First-principles data

## orthorhombic Al3InP4 [Amm2, No. 38], Imm2 order
MACE-MPA-0 (machine-learned potential) results
V/N: 22.1 Å3/atom

## monoclinic Sb4S3Se3 [Pm, No. 6], +0.5% uniaxial strain along [010]
PBE+D3(BJ) results
V/N: 25.0 Å3/atom

## trigonal Ga2AlP3 [P3m1, No. 156]
PET-OMat-S (machine-learned potential) results
V/N: 20.9 Å3/atom

## trigonal MgCdZnS3 [P3m1, No. 156]
WC results
V/N: 22.5 Å3/atom

## cubic YRh3C [Pm-3m, No. 221], +1.5% uniaxial strain along [111]
GGA-PBEsol results
V/N: 14.1 Å3/atom

## InAlS3 [Cm]
CHGNet 0.3.0+D3(BJ) (machine-learned potential) results
V/N: 20.3 Å3/atom

## rhombohedral TiVO3 [R-3, No. 148], -2% biaxial strain in the (0001) plane
GGA-PBE results
remark: not the ground state
V/N: 10.1 Å3/atom

## rhombohedral RuCu4Al10 [R-3m, No. 166], +2.4% biaxial strain in the (0001) plane
MACE-MPA-0 (machine-learned potential) results
V/N: 16.9 Å3/atom

## trigonal AlIn5N6 [P31m, No. 157]
PET-MAD-S 1.6 (machine-learned potential) results
V/N: 14.6 Å3/atom

## trigonal GaInSb2 [P3m1, No. 156]
SevenNet-0 (machine-learned potential) results
V/N: 33.3 Å3/atom

## rhombohedral GeSi4 [R3m, No. 160], +2% biaxial strain in the (10-10) plane
GFN1-xTB (tight binding) results
V/N: 23.0 Å3/atom

## ScN [P-6m2]
DFT-LDA results
V/N: 11.1 Å3/atom
experiment: ScN (Fm-3m): volume = 10.94 Å³/atom (diffraction)

## monoclinic W4Mo2Ir3Ag3 [Pm, No. 6], -1% biaxial strain in the (001) plane
PET-OMAD-S (machine-learned potential) results
V/N: 15.0 Å3/atom

## orthorhombic SnGe2Se3 [Immm, No. 71]
WC results
V/N: 24.1 Å3/atom

## Sn [Pm-3m]
optB88-vdW results
V/N: 29.4 Å3/atom
experiment: Sn (I41/amd): volume = 27.05 Å³/atom (diffraction)

## fcc copper
GGA-PBE results
V/N: 12.0 Å3/atom
experiment: volume = 11.81 Å³/atom (diffraction)